{"compound": "Sb₂O(SO₄)(TeO₃)", "space_group": "P-1", "method": "DFT-r2SCAN", "calculated band gap [eV]": 3.90}
{"compound": "NaMn5Al4Si5O20(AsO4)", "space_group": "I-4c2", "method": "r²SCAN+U", "calculated band gap [eV]": 3.85}
{"compound": "Ca₃WO₆", "space_group": "P2₁/c", "system": "start: r²SCAN", "method": "GW (G0W0@r²SCAN)", "calculated band gap [eV]": 5.29, "expt.": "band gap = 3.6 eV (powder, diffuse reflectance)"}
{"compound": "Cu₃MoAsSe₃", "space_group": "Pma2", "method": "DD-r²SCANH with spin-orbit coupling", "calculated band gap [eV]": 1.26}
{"compound": "MgTa₂F₁₂", "space_group": "R-3", "method": "DFT-r2SCAN", "calculated band gap [eV]": 7.19}
{"compound": "Lu2Ti3O7S2", "space_group": "P21/m", "method": "DFT-HSE06", "calculated band gap [eV]": 1.87}
{"compound": "OsC3O3ClF", "space_group": "P31", "method": "PBE0", "calculated band gap [eV]": 5.37}
{"compound": "GaAlS₃", "space_group": "P31c", "method": "DFT-r2SCAN", "calculated band gap [eV]": 2.63}
{"compound": "NaSr₃SiS₃", "space_group": "Pban", "method": "DD-r²SCANH with r²SCAN's spin-orbit coupling", "calculated band gap [eV]": 2.12}
{"compound": "AlN", "space_group": "Pbca", "method": "DFT-HSE06", "calculated band gap [eV]": 5.30, "expt.": "AlN (phase not stated): band gap = 6.28 eV (5 K, direct, optical absorption)"}
{"compound": "alpha-SrTa₂O₆", "method": "DFT-HSE06", "calculated band gap [eV]": 4.82, "expt.": "band gap = 4.4 eV (orthorhombic)"}
{"compound": "RbAu", "space_group": "F-43m", "method": "DFT-HSE06", "calculated band gap [eV]": 3.37}
{"compound": "HgCdSi2As4", "space_group": "I-4", "method": "DFT-HSE06", "calculated band gap [eV]": 0.95}
{"compound": "Ru₂TiGe", "space_group": "P4/mmm", "method": "DFT-HSE06", "calculated band gap [eV]": 0.00}
{"compound": "Na3MoO4(OH)", "space_group": "Pnma", "method": "DFT-HSE06", "calculated band gap [eV]": 5.00}
{"compound": "Mn₅SiB₂", "space_group": "I4/mcm", "method": "DFT-r2SCAN", "calculated band gap [eV]": 0.00, "expt.": "band gap = 0 eV (metallic, no gap)"}
{"compound": "Cs₃Mg₂ZnAs₃", "space_group": "C2/m", "method": "DFT-HSE06", "calculated band gap [eV]": 1.47}
{"compound": "CaTbGaTe4", "space_group": "Pnma", "method": "DFT-HSE06", "remark": "4f levels left out", "calculated band gap [eV]": 1.67}
{"compound": "Sr₂₃AgZr₄O₃₂", "space_group": "Cmmm", "method": "PBE0", "calculated band gap [eV]": 1.57}
{"compound": "Rb₁₂Zn₁₇GeS₂₄", "space_group": "C2", "method": "DFT-HSE06", "calculated band gap [eV]": 2.64}
{"compound": "KLiMgTe2", "space_group": "I-4m2", "method": "DFT-HSE06", "calculated band gap [eV]": 3.01}
{"compound": "CdCO3", "space_group": "Cmcm", "method": "DFT-r2SCAN", "calculated band gap [eV]": 3.08}
{"compound": "Pm₂Ti₂O₇", "space_group": "Fd-3m", "method": "DFT-HSE06", "remark": "4f levels left out", "calculated band gap [eV]": 4.48}
{"compound": "AlIr2O6", "space_group": "Cmmm", "method": "DFT-r2SCAN", "calculated band gap [eV]": 0.00}
{"compound": "In₂W₃O₁₂", "space_group": "Ia-3d", "method": "DFT-HSE06", "calculated band gap [eV]": 5.81}
{"compound": "Ti2HgO", "space_group": "P-3m1", "method": "DFT-r2SCAN", "calculated band gap [eV]": 0.00}
{"compound": "BaPbScTaO₆", "space_group": "R3m", "method": "DD-r²SCANH with spin-orbit coupling", "calculated band gap [eV]": 5.24}
{"compound": "In₂O₃", "space_group": "R-3m", "method": "DD-r²SCANH with spin-orbit coupling", "calculated band gap [eV]": 3.24, "expt.": "In2O3 (bixbyite): band gap = 2.9 eV (direct, dipole-forbidden)"}
{"compound": "CsGe₈Nb₃₂Te₃₂", "space_group": "P4/m", "method": "r²SCAN+rVV10", "calculated band gap [eV]": 0.00}
{"compound": "Sn₅Te₆", "space_group": "R-3m", "method": "DFT-r2SCAN", "calculated band gap [eV]": 0.00}
{"compound": "tetragonal LaNbO₄", "method": "DFT-HSE06", "calculated band gap [eV]": 5.78, "expt.": "LaNbO4 (C2/c): optical gap = 4.35 eV (from a fit that allows for excitons, at an unstated temperature, by diffuse reflectance, on a powder)"}
{"compound": "YTa3O9", "space_group": "P21/m", "method": "G0W0 with spin-orbit coupling", "calculated band gap [eV]": 5.23}